Computed values

Crystal & Space group & Case & Functional & Remark & Result & measured \\
\hline
cubic AsTe & Fm-3m, #225 & - & PET-OMAD-S (machine-learned potential) & - & formation energy from the elements 0.05 eV atom⁻¹ & - \\
Hf2VS6 & - & sheet & rev-vdW-DF2 & - & density of states N(E) averaged over approximately EF ± 0.2 eV 0.464 states/eV per atom; electron spin polarization in an energy window around EF 95.02 %; maximum spin magnetic moment on a single atom 0.962 μB & - \\
VS2 & - & sheet & PBEsol & without LO-TO splitting & highest phonon wavenumber at q = 0 (without LO–TO splitting) 455 cm-1 & - \\
monoclinic ordered Mg0.25Zn0.75S0.5Se0.5 & Pm, #6 & +1.2% shear strain between [001] and [100] & RPBE & - & theoretical Eg (direct) 1.689 eV & - \\
C15 ZrV2 & - & -1.2% biaxial strain in the (001) plane & PBEsol & - & lowest Γ-point phonon frequency excluding acoustic modes (imaginary reported as negative) 108.7 cm-1 & - \\
orthorhombic ordered Sn0.2Si0.8C & Imm2, #44 & -4.5% biaxial strain in the (001) plane, other dimensions held & GFN1-xTB (tight binding) & - & strain-induced change in total energy 74.29 meV/atom; half-trace of the in-plane stress tensor (compression negative) -25.19 GPa & - \\
CdSn3S2Se2 & R-3m & +1% biaxial strain in the (0001) plane & LDA & - & strain-induced change in total energy 0.911 meV/atom; half-trace of the in-plane stress tensor (compression negative) 0.885 GPa & - \\
tetragonal LuCo2GeSi & I4mm, #107 & - & PBE & - & formation energy from the elements -0.70 eV atom⁻¹ & - \\
Co4TiAl3 & Im-3m & - & LDA & - & net magnetic moment μ 0.00 μB/atom & - \\
rhombohedral BiFeO3 & R3m, #160 & - & PBE & - & maximum spin magnetic moment on a single atom 3.709 μB & BiFeO3 (R3c): ordered moment 3.75 μB (for Fe) \\
rhombohedral GaAlNP & R3m, #160 & - & PET-MAD-S 1.6 (machine-learned potential) & - & V/N 15.5 Å3/atom & - \\
orthorhombic CsAuTe & Pmma, #51 & -3.6% biaxial strain in the (001) plane, other dimensions held & PET-OMat-S+D3(BJ) (machine-learned potential) & - & strain-induced change in total energy 10.30 meV/atom; half-trace of the in-plane stress tensor (compression negative) -1.303 GPa & - \\
monoclinic Ge2Bi2Te5 & Cm, #8 & +3% biaxial strain in the (010) plane & PBE & - & lattice constant a 14.24 Å; b 6.176 Å; length of lattice vector c 10.05 Å; density ρ 6.249 g cm⁻³; average nearest-neighbour interatomic distance 2.875 Å; shortest Bi–X distance (X in the first shell) 2.948 Å & unstrained Ge2Bi2Te5 (trigonal, P-3m1): density 7.28 g/cm³ (87 K, from X-ray cell) \\
GaBNSb & P-6m2 & - & PBE+D3(BJ) & - & V/N 18.1 Å3/atom & - \\
orthorhombic ordered In0.25Ga0.25Al0.5P0.25As0.75 & Amm2, #38 & - & MACE-MPA-0 (machine-learned potential) & - & formation energy from the elements -0.38 eV atom⁻¹ & - \\
cubic ordered BaHf0.5Zr0.5O3 & Fm-3m, #225 & -3% biaxial strain in the (001) plane & SevenNet-l3i5 (machine-learned potential) & - & strain-induced change in total energy 31.38 meV/atom; half-trace of the in-plane stress tensor (compression negative) -11.81 GPa & - \\
monoclinic Zr4V4W3Re & C2/m, #12 & -1% uniaxial strain along [100] & AM05 & - & density of states N(E) averaged over approximately EF ± 0.4 eV 0.920 states/eV per atom; strain-induced change in total energy 0.819 meV/atom; stress along the uniaxial loading direction (positive for tension) -1.639 GPa & - \\
monoclinic ordered Zr0.5Ti0.5O2 & P2/c, #13 & -1% biaxial strain in the (010) plane & PBEsol & - & V/N 12.7 Å3/atom & - \\
hcp Fe & P63/mmc & - & PBEsol & - & V/N 10.0 Å3/atom & Fe (Im-3m): volume 11.64 Å³/atom (10 K, diffraction) \\
rhombohedral RbYS2 & R-3m, #166 & -2% biaxial strain in the (11-20) plane & PBEsol & - & strain-induced change in total energy 6.854 meV/atom; half-trace of the in-plane stress tensor (compression negative) -2.145 GPa & - \\
chalcopyrite CuAlSe2 & I-42d, #122 & - & PBE & - & V/N 22.3 Å3/atom & volume 21.54 Å³/atom (diffraction) \\
spinel CdAl2S4 & Fd-3m & - & HSE06@PBE & - & theoretical energy gap 3.51 eV & CdAl2S4 (tetragonal, I-4): band gap 4.2 eV (approximate) \\
trigonal ordered In0.5Al0.5Se0.5Te0.5 & P3m1, #156 & +1.6% biaxial strain in the (0001) plane, other dimensions held & rev-vdW-DF2 & - & theoretical Eg (direct) 0.392 eV & - \\
tetragonal CoPtCu & I4mm, #107 & - & MACE-MPA-0 (machine-learned potential) & - & K0 175 GPa & - \\
rhombohedral La2CoNi & R3m, #160 & - & CHGNet 0.3.0 (machine-learned potential) & doubtful: it relaxed to a cell whose proportions differ from the given one's by over 8% & V/N 25.5 Å3/atom & - \\
monoclinic Sc5GaN6 & C2/m, #12 & - & PBE & - & electron band mass 0.28 mₑ & - \\
cubic PtGe & F-43m, #216 & - & CHGNet 0.3.0 (machine-learned potential) & - & V/N 22.5 Å3/atom & PtGe (Pnma): volume 16.14 Å³/atom (diffraction) \\
cubic V4CN3 & Pm-3m, #221 & at 7.5 GPa & revPBE & - & density of states N(E) averaged over approximately EF ± 0.2 eV 0.753 states/eV per atom & - \\
AlB7N6P2 & Cm & at 3 GPa & PBE+D3(BJ) & - & maximum distance from Al to its first-shell neighbors 1.744 Å; relative change in volume ΔV/V0 -7.553 % & - \\
MnFeBr4 & - & isolated sheet, +4% uniaxial strain in its plane, at right angles to a shortest lattice vector & r2SCAN & - & electron affinity (EA) 4.71 eV & - \\
orthorhombic HfZr2GeO8 & Imm2, #44 & - & PBE & - & electron band mass 0.64 mₑ & - \\
BaSrHfPbO6 & F-43m & - & LAK & doubtful & electron band mass 0.34 mₑ & - \\